DFT results

Calculations on monoclinic Nb2TaP3 [Cc, No. 9] with BLYP yield a cell volume per atom of 17 Å³/atom.
With Tersoff (force field), we obtain for orthorhombic SiGe [Imm2, No. 44] (under biaxial strain of -2.25% in the (100) plane, other dimensions fixed) (remark: without LO-TO splitting) a highest-frequency Γ mode without LO–TO splitting of 553 1/cm. When Si0.5Ge0.5 (diamond-type random alloy, Fd-3m) is measured, the highest zone-centre phonon is 490 cm⁻¹ (film, 300 K, Raman scattering).
Calculations on marcasite-type RuAs2 [Pnnm, No. 58] (under uniaxial strain of +1% in the [010] direction) with WC yield a total energy per atom referenced to zero strain of 1.832 meV per atom and a uniaxial stress σ (positive in tension) of 3.445 GPa.
With PET-MAD-S 1.6 (machine-learned potential), we obtain for trigonal ZrAl4C4 [P-3m1, No. 164] a cell volume per atom of 12 Å³/atom.
Calculations on CrNi3Tl2Se4 [P-4m2] with rev-vdW-DF2 yield a magnetic moment per atom of 0.2 μ_B/atom.
Calculations on SiO2 [Ima2] (at 16 GPa) with non-SCC DFTB (tight binding) yield a cell volume per atom of 10 Å³/atom. Experimentally, SiO2 (P3221) at ambient pressure has a volume of 12.55 Å³/atom (diffraction).
Calculations on tetragonal ZrPbO3 [P4mm, No. 99] (ε_biax = -0.75% in the (001) plane) with LDA yield a total energy per atom referenced to zero strain of 1.119 meV per atom and a mean in-plane stress σ∥ (positive = tensile) of -1.671 GPa.
With PBEsol, we obtain for Zn7S4Se3 [R3m] (R3m order with 43% unlike pairs) a formation energy per atom of -0.7 eV atom⁻¹.